First-principles data

formula & symmetry & case & functional & remark & result & measured \\
\hline
MgHF & No. 129 & - & GAM & - & volume 9.9 Å³/atom & - \\
Zr$_{3}$SnN & No. 63 & lattice fixed to that of Ti$_{3}$SnN & r²SCAN & - & density of states within about 0.2 eV of the Fermi level 0.434 states/eV per atom; shear modulus (Hill average) 104.3 GPa; Young's modulus (Hill average) 282.2 GPa; Poisson's ratio (Hill average) 0.353; longitudinal speed of sound in a polycrystal 7.128 km/s; transverse speed of sound in a polycrystal 3.398 km/s & - \\
YNiSi & No. 109 & - & HISS & - & computed band gap 0.00 eV & - \\
Si$_{7}$C & No. 25 & lattice fixed to that of Ge$_{7}$C & MS0 & - & computed smallest direct gap 0.526 eV & - \\
Cr3Co & Pm-3n & +1.6% uniaxial strain along [001] & GGA-PBEsol & - & volume 11.0 Å³/atom & - \\
WCo4NiSi9 & R3m & -1.2% uniaxial strain along [1-100] & HSE & - & computed band gap 0.00 eV & - \\
InCo4NiSe8 & F-43m & - & r²SCAN & - & bulk modulus 97 GPa & - \\
Ir$_{5}$Co$_{7}$ & No. 156 & - & HSE & not the ground state; doubtful: it includes the strain energy of another functional's geometry & formation energy -0.04 eV/atom & - \\
ordered Ge$_{1.5}$Si$_{1.5}$N$_{4}$ & No. 146 & -0.75% biaxial strain parallel to (0001) & G0W0+BSE & - & refractive index at 589 nm with excitons 2.240 & - \\
FePt$_{4}$Mn$_{4}$ & No. 139 & - & PBEsol+DMFT & - & largest lasting moment of a d shell in the paramagnet 2.894 μB; largest instantaneous moment of a d shell 3.252 μB & - \\
MnCu$_{4}$Hg$_{5}$ & No. 123 & +2.4% biaxial strain parallel to (001) & r²SCAN & - & volume 16.8 Å³/atom & - \\
SiO$_{2}$ & No. 14 & - & optB86b-vdW & - & mean electron effective mass 0.58 m_e & SiO2 (amorphous): electron mass 0.5 m_e (film, tunnelling effective mass, thermally grown thin oxide, Fowler-Nordheim tunnelling) \\
SrCuSF & No. 129 & under uniaxial strain of -3.6% in the [001] direction & GGA-PBEsol & doubtful & hole mass (harmonic mean over directions) 0.874 m_e & - \\
FeCoRuGe & No. 156 & P3m1 atomic arrangement with 67% mixed pairs & HISS & - & density of states within about 0.4 eV of the Fermi level 0.181 states/eV per atom; spin polarisation near the Fermi level 65.86 %; largest spin moment on one atom 3.445 μB & - \\
BeCaO$_{2}$ & No. 122 & - & GGA-PBEsol & - & computed smallest direct gap 4.878 eV & - \\
TiMoN$_{2}$ & No. 25 & - & PET-MAD-S 1.6 (machine-learned potential) & - & formation energy -1.26 eV/atom & - \\
Ca2ScRuO6 & C2/m & - & vdW-DF-C09 & - & density of states within about 0.2 eV of the Fermi level 0.301 states/eV per atom; spin polarisation near the Fermi level 37.05 %; largest spin moment on one atom 1.588 μB & - \\
MnCu$_{3}$Te$_{2}$Se$_{2}$ & No. 35 & - & GGA-PBEsol & - & net magnetic moment 0.25 μB/atom & - \\
HfMnAu6 & C2/m & +3.6% uniaxial strain along [010] & HISS & - & computed band gap 0.00 eV & - \\
C15 ScNi$_{2}$ & - & under uniaxial strain of -1% in the [001] direction & GGA-PBEsol & - & volume 13.1 Å³/atom & unstrained ScNi2 (Fd-3m): volume 13.72 Å³/atom (diffraction) \\
RbGeCl$_{3}$ & No. 63 & - & GGA-PBEsol & - & mean electron effective mass 0.65 m_e & - \\
Rb2LiAuH6 & I4/mmm & +0.5% uniaxial strain along [100] & RS-DDH & - & computed smallest direct gap 4.718 eV & - \\
Sc$_{2}$MnAgC & No. 123 & - & MACE-MPA-0 (machine-learned potential) & - & volume 15.8 Å³/atom & - \\
Th$_{4}$N$_{2}$As$_{2}$SO & No. 21 & - & MACE-MPA-0 (machine-learned potential) & - & formation energy -1.78 eV/atom & - \\